Simulation summary

crystal	space group	system	theory	remark	highest-frequency Γ mode without LO–TO splitting [1/cm]	experiment
Al2TeSe	P63mc	-	rev-vdW-DF2	without LO-TO splitting	435	-
TiWCB	R3m	-	PET-MAD-S 1.6 (machine-learned potential)	without LO-TO splitting	726	-
HgTe₅	Pmna	-	PET-OMAD-S (machine-learned potential)	without LO-TO splitting	142	-
Si-II	-	+2.4% strain along [110], no Poisson relaxation	GFN1-xTB (tight binding)	without LO-TO splitting	274	unstrained Si (diamond cubic, Fd-3m): highest zone-centre phonon 520.4 cm⁻¹ (Raman spectroscopy)
HfSiC2	P3m1	-	PET-MAD-S 1.6 (machine-learned potential)	without LO-TO splitting	866	-
rutile CoF₂	-	-0.8% (001) biaxial strain	DFT (LDA)	without LO-TO splitting	479	-
ZrSiC₂	P6₃mc	-	DFT-PBEsol	without LO-TO splitting	797	-
Ti₂NbVO₈	Pmmm	-	PET-OMat-S (machine-learned potential)	without LO-TO splitting	740	-
WMoSeTe₃	P3m1	external pressure of 1 GPa	rev-vdW-DF2	without LO-TO splitting	310	-
Sc₂CuSiN₄	P6̄m2	-	SevenNet-l3i5 (machine-learned potential)	without LO-TO splitting	569	-
Sn2SSe	R-3m	-	PET-OMat-S (machine-learned potential)	without LO-TO splitting	170	-
MoSeTe	-	two-dimensional (2D) nanosheet	DFT-PBE	without LO-TO splitting	316	-
Li₃As	Fm3̄m	-	DFT-PBE	without LO-TO splitting	373	-
ZrSSe	P3m1	-1.2% strain applied along the [112̄0] axis	PBE+D3(BJ)	without LO-TO splitting	313	-
BaCaHf2O6	P4/mmm	-	DFT (LDA)	without LO-TO splitting	843	-
Na2HCl	R-3m	+1% biaxial strain in the (10-10) plane	PBEsol+D3(BJ)	without LO-TO splitting	691	-